Computed values

Q: What does SCAN give for nickel diphosphide in Pnnm, No. 58?
A: The N(E) within ~0.2 eV of EF is 0.195 states/eV per atom.

Q: What does GAM give for B11 TiCu (-2.4% biaxial strain in the (100) plane)?
A: The N(E) within ~0.2 eV of EF is 0.625 states/eV per atom, the average electron speed at the Fermi level is 3.615 10⁵ m/s, the strain energy is 9.068 meV per atom and the mean in-plane normal stress in the tension-positive convention is -3.783 GPa.

Task: estimate the r2SCAN result for Zr2CuGe in P4/mmm (on the lattice of Ti2CuGe).
Answer: N(E) within ~0.2 eV of EF 0.615 states/eV per atom

Task: estimate the HSE06 result for RuPtAl2 in Pmmm, No. 47.
Answer: N(E) within ~0.2 eV of EF 0.167 states/eV per atom and average electron speed at the Fermi level 9.272 10⁵ m/s

Q: What does PBEsol give for YAuZnAl2 in I4mm, No. 107?
A: The N(E) within ~0.2 eV of EF is 0.398 states/eV per atom, the arithmetic mean of the Voigt and Reuss shear moduli is 45.27 GPa, the E_Hill is 118.0 GPa, the elastic modulus C11 is 153.8 GPa, the elastic modulus C12 is 52.49 GPa and the elastic modulus C13 is 86.60 GPa.

Task: estimate the r2SCAN+SOC result for Mn3ZnC in Pm-3m, No. 221 (-2.4% biaxial strain in the (110) plane).
Answer: N(E) within ~0.2 eV of EF 0.378 states/eV per atom, maximum atom-resolved spin moment 3.375 μB and maximum absolute site-resolved orbital moment m_orb 0.002 μB
As measured, unstrained Mn3ZnC (Pm-3m) has an ordered moment of 1.3 μB (powder, for Mn, 295 K, neutron diffraction).

Task: estimate the WC result for ScCu4In in F-43m, No. 216 (+1.6% uniaxial strain along [001]).
Answer: N(E) within ~0.2 eV of EF 0.116 states/eV per atom

Q: What does PBEsol+SOC give for ReMoSSe3 in P3m1, No. 156?
A: The N(E) within ~0.2 eV of EF is 0.568 states/eV per atom.

Q: What does HSE06 give for BaLaAg2Sb2 in P-3m1, No. 164 (on the lattice of BaLaPd2Sb2)?
A: The N(E) within ~0.2 eV of EF is 0.420 states/eV per atom.

Q: What does rev-vdW-DF2 give for LaTiPd2 in P4/mmm?
A: The N(E) within ~0.2 eV of EF is 0.890 states/eV per atom and the average electron speed at the Fermi level is 3.687 10⁵ m/s.

Q: What does LDA give for HfNiC in P-62m (remark: doubtful: the average over energy may be far from the value at the Fermi level itself, and can even change the other way)?
A: The N(E) within ~0.2 eV of EF is 0.300 states/eV per atom.

Task: estimate the r2SCAN+rVV10 result for PdPtNi2GeSi in P4mm (-0.8% uniaxial strain along [110]).
Answer: N(E) within ~0.2 eV of EF 0.164 states/eV per atom, strain energy 0.637 meV per atom and stress along the uniaxial loading direction (positive for tension) -1.998 GPa